Calculated properties

Within r²SCAN+rVV10, V₅Te₄ (C2/m, monoclinic) is found to have a calculated band gap of 0.00 eV.

Within r2SCAN meta-GGA, β-YAl₃ (10-11) is found to have a work function of 3.40 eV.

Zr₂TaTe₆ (C2/m, monoclinic) was studied in optB86b-vdW, where its elongation of the equilibrium shape equals 1.03, its flatness of the equilibrium shape equals 2.47, its share of the equilibrium shape on its main form of face equals 51 %, its mean surface energy of the equilibrium shape equals 0.40 J/m², its formation energy of a 5 nm particle equals -0.580 eV per atom and its sphericity of the equilibrium shape equals 0.79.

Within r2SCAN meta-GGA, AgHg₂GaS₄ (I-42m, tetragonal) is found to have an electronic permittivity by r2SCAN of 7.93.

The (01-1) surface of Mn3Fe9Rh (P1) was studied in r2SCAN meta-GGA, where its surface energy equals 2.33 J/m².

V2Cr2C3 (C2/m) was studied in DFT (PBEsol), where its bulk modulus equals 240 GPa.

Within r2SCAN meta-GGA, V₆GaSi (Pm-3, cubic) is found to have a bulk modulus of 193 GPa.

Within r2SCAN meta-GGA, ScAlGe (Cmcm, orthorhombic) is found to have a magnetic moment of 0.00 μB per atom.

Within DFT (PBEsol), ordered V₃Ge₀.₅Si₀.₅ (221) (Pm-3, cubic) is found to have a surface energy of 2.72 J/m².

ScSbO4 (Cmmm) was studied in HSE06 hybrid DFT, where its calculated least direct gap equals 3.54 eV, its calculated band gap with spin-orbit coupling equals 3.55 eV, its density equals 5.41 g/cm³ and its energy above competing phases equals -92 meV/atom.

Within r2SCAN meta-GGA, glaserite-type K₃ScV₂O₈ (0001) is found to have an ionization energy of 6.32 eV.

Within RPBE, BaRuGa₃ (110) (Cmcm, orthorhombic) (slab: large) is found to have an adsorption energy of H by RPBE of -0.218 eV, an adsorption energy of CO by RPBE of -1.43 eV and an adsorption energy of H less that of CO by RPBE of 1.21 eV.

Within r²SCAN+rVV10, CsCl-type ScCu is found to have a density of 5.37 g/cm³, an energy above competing phases of -36 meV/atom, a cohesive energy of 4.44 eV/atom and a states at Fermi level of 0.61 per eV per atom.

Within DFT (PBEsol), ScHfGaGe₃ (Amm2, orthorhombic) is found to have a magnetic moment of 0.00 μB per atom.

In the lab, Y5Ge3 (P63/mcm) shows a formation enthalpy of -0.931 eV per atom (give or take 0.052, at 298 K). Within revTPSS, Y5Ge3 (P63/mcm) is found to have a formation energy of -0.95 eV per atom.

Within r2SCAN meta-GGA, Sc₃CP (Cmcm, orthorhombic) is found to have a shear modulus of 77 GPa and a Young's modulus of 188 GPa.